First-principles data

formula  space group  system  theory  remark  result  measured
ZnCo3N4  #215  -  r2SCAN  -  mean atomic volume 10.3 Å³/atom  -
BeSiN2  Pmc21  -  r2SCAN  -  mean atomic volume 8.3 Å³/atom  BeSiN2 (Pna21): volume = 8.36 Å³/atom (diffraction)
Ga3VO6  #146  -  r²SCAN+U  -  magnetic moment per atom 0.00 μB/atom  -
MgMn2Rh2P4  #11  -  r²SCAN+rVV10  -  mean atomic volume 14.8 Å³/atom  -
ScFeGe  P-62m  -  r2SCAN  -  density 5.87 g cm⁻³; decomposition energy (negative if stable) 23 meV per atom; cohesion energy 4.76 eV atom⁻¹; total DOS at the Fermi energy 0.24 per eV per atom  -
Co2MnSiO6  Pna21  -  r²SCAN+U  -  largest site-resolved magnetic moment 2.55 Bohr magnetons; μ0M 0.00 T; E(lowest non-FM order) − E(FM) -34 meV per magnetic atom  -
NiRuTaTe2  #62  -  r²SCAN+rVV10  -  bulk elastic modulus 56 GPa  -
Ni2O(SO4)2·9H2O  #1  -  r²SCAN+rVV10  the magnetic order is undecided  largest site-resolved magnetic moment 1.94 Bohr magnetons; E(lowest non-FM order) − E(FM) -4 meV per magnetic atom  -
orthorhombic perovskite PrCoO3  -  -  r2SCAN  4f moments left out  magnetic moment per atom 0.00 μB/atom  -
Fe3O4  #148  -  r²SCAN+U  -  E_form -1.57 eV atom⁻¹  Fe3O4 (magnetite, Fd-3m): formation enthalpy = -1118.4 kJ/mol (298.15 K)
Cu5Te2F  #2  -  r²SCAN+rVV10  -  density 7.05 g cm⁻³; decomposition energy (negative if stable) 41 meV per atom; cohesion energy 3.68 eV atom⁻¹; total DOS at the Fermi energy 0.23 per eV per atom  -
Na2HfS3  #12  ion: Na, by: vacancy, directions: 1  HSE06 (on a learned potential's structures, which DFT didn't relax again where its forces were small, with any size correction from that potential's own relaxations, and in HSE06's lattice)  -  activation energy for sodium migration by the vacancy mechanism along the most favourable path, calculated with HSE06 0.72 eV  -